r2SCAN meta-GGA gives CaMn2PAs in P3m1 (at 4 GPa) a near-Fermi-level density of states (DOS, window half-width ≈ 0.2 eV) of 0.188 states/eV per atom and a maximum spin magnetic moment on a single atom of 3.783 Bohr magnetons.

r²SCAN+rVV10 predicts that PtPd2NiSi4 in No. 6 has a near-Fermi-level density of states (DOS, window half-width ≈ 0.2 eV) of 0.244 states/eV per atom.

GGA-PBEsol gives NiPt in R-3m a near-Fermi-level density of states (DOS, window half-width ≈ 0.2 eV) of 1.497 states/eV per atom, an avg. Fermi velocity v_F of 3.290 10⁵ m/s, a spin polarization near E_F of -62.66 % and a maximum spin magnetic moment on a single atom of 0.756 Bohr magnetons. As measured, Ni0.5Pt0.5 (alloy, Fm-3m) has an ordered moment of 0.28 μB (for Ni, magnetic diffuse neutron scattering).

GGA-PBE gives ordered W0.5Mo0.5N in No. 194 (+1.6% biaxial (0001) strain at constant perpendicular cell length) a near-Fermi-level density of states (DOS, window half-width ≈ 0.2 eV) of 0.382 states/eV per atom, a strain energy of 12.23 meV atom⁻¹ and an average of the two in-plane principal stresses (tension taken as positive) of 12.38 GPa.

SCAN gives ZrRuNiSi2 in No. 119 a near-Fermi-level density of states (DOS, window half-width ≈ 0.2 eV) of 0.435 states/eV per atom.

WC predicts that HfNbCN in No. 156 has a near-Fermi-level density of states (DOS, window half-width ≈ 0.2 eV) of 0.179 states/eV per atom and an avg. Fermi velocity v_F of 4.671 10⁵ m/s.

GGA-PBE gives RuFe2Ni in No. 123 (at p = 20 GPa) a near-Fermi-level density of states (DOS, window half-width ≈ 0.2 eV) of 1.087 states/eV per atom, a spin polarization near E_F of -5.49 % and a maximum spin magnetic moment on a single atom of 2.136 Bohr magnetons.

PBE+D3 predicts that Mg2PbPBr3 in No. 123 has a near-Fermi-level density of states (DOS, window half-width ≈ 0.2 eV) of 0.122 states/eV per atom.

r2SCAN meta-GGA predicts that In3Bi in No. 225 has a near-Fermi-level density of states (DOS, window half-width ≈ 0.2 eV) of 0.549 states/eV per atom.

vdW-DF2 gives WGeSi in No. 107 (+2.25% biaxial (100) strain at constant perpendicular cell length) a near-Fermi-level density of states (DOS, window half-width ≈ 0.2 eV) of 0.224 states/eV per atom and an avg. Fermi velocity v_F of 4.546 10⁵ m/s.

rVV10 predicts that PdAuAg6 in No. 123 (-1% uniaxial strain parallel to [001]) has a near-Fermi-level density of states (DOS, window half-width ≈ 0.2 eV) of 0.234 states/eV per atom.

GGA-PBEsol predicts that an ultrathin sheet of V2CO2 has a near-Fermi-level density of states (DOS, window half-width ≈ 0.2 eV) of 0.768 states/eV per atom, a spin polarization near E_F of 42.46 % and a maximum spin magnetic moment on a single atom of 0.337 Bohr magnetons.

GGA-PBEsol predicts that CaMgCuO3 in No. 44 (at p = 4 GPa) has a near-Fermi-level density of states (DOS, window half-width ≈ 0.2 eV) of 0.117 states/eV per atom.

GGA-PBEsol gives Ru5Ir in No. 155 (under uniaxial strain of -3% in the [11-20] direction, other dimensions fixed) a near-Fermi-level density of states (DOS, window half-width ≈ 0.2 eV) of 0.789 states/eV per atom, a strain energy of 26.20 meV atom⁻¹ and a uniaxial stress (tension positive) of -21.57 GPa.

MS2 gives ZrNb2N3 in No. 139 a near-Fermi-level density of states (DOS, window half-width ≈ 0.2 eV) of 0.393 states/eV per atom.

GGA-PBEsol gives TaNbP2 in P-3m1 a near-Fermi-level density of states (DOS, window half-width ≈ 0.2 eV) of 0.500 states/eV per atom.

r2SCAN meta-GGA predicts that hexagonal WC in P-6m2 (-1% biaxial strain in the (0001) plane) has a near-Fermi-level density of states (DOS, window half-width ≈ 0.2 eV) of 0.146 states/eV per atom.

LAK gives CoCu in No. 187 a near-Fermi-level density of states (DOS, window half-width ≈ 0.2 eV) of 0.435 states/eV per atom, an avg. Fermi velocity v_F of 5.740 10⁵ m/s, a spin polarization near E_F of -39.28 % and a maximum spin magnetic moment on a single atom of 1.954 Bohr magnetons.

DFT-LDA predicts that VSn2Se6 in No. 164 (+3.38% [11-20]/[0001] shear strain) has a near-Fermi-level density of states (DOS, window half-width ≈ 0.2 eV) of 0.394 states/eV per atom, a spin polarization near E_F of 69.35 % and a maximum spin magnetic moment on a single atom of 1.515 Bohr magnetons.

GGA-PBE predicts that SiNbN2 in No. 141 has a near-Fermi-level density of states (DOS, window half-width ≈ 0.2 eV) of 0.439 states/eV per atom.

GGA-PBEsol predicts that B2 CuZr (+2% biaxial strain parallel to (111)) has a near-Fermi-level density of states (DOS, window half-width ≈ 0.2 eV) of 1.380 states/eV per atom, an avg. Fermi velocity v_F of 2.966 10⁵ m/s, a strain energy of 7.502 meV atom⁻¹ and an average of the two in-plane principal stresses (tension taken as positive) of 3.768 GPa.

GGA-PBEsol predicts that ordered Hf0.5Zr0.5NbN2 in No. 47 (+2.25% biaxial (100) strain at constant perpendicular cell length) has a near-Fermi-level density of states (DOS, window half-width ≈ 0.2 eV) of 0.475 states/eV per atom.

GGA-PBEsol gives Re3B in No. 63 (-1.5% biaxial strain parallel to (001)) a near-Fermi-level density of states (DOS, window half-width ≈ 0.2 eV) of 0.556 states/eV per atom, a strain energy of 10.49 meV atom⁻¹ and an average of the two in-plane principal stresses (tension taken as positive) of -9.297 GPa.

GGA-PBEsol gives beta′-AuZn (at p = 10 GPa) a near-Fermi-level density of states (DOS, window half-width ≈ 0.2 eV) of 0.224 states/eV per atom, an avg. Fermi velocity v_F of 15.36 10⁵ m/s and a melting temperature of 1175 K. When AuZn (β, CsCl type, Pm-3m) at ambient pressure is measured, the melting point is 751 °C.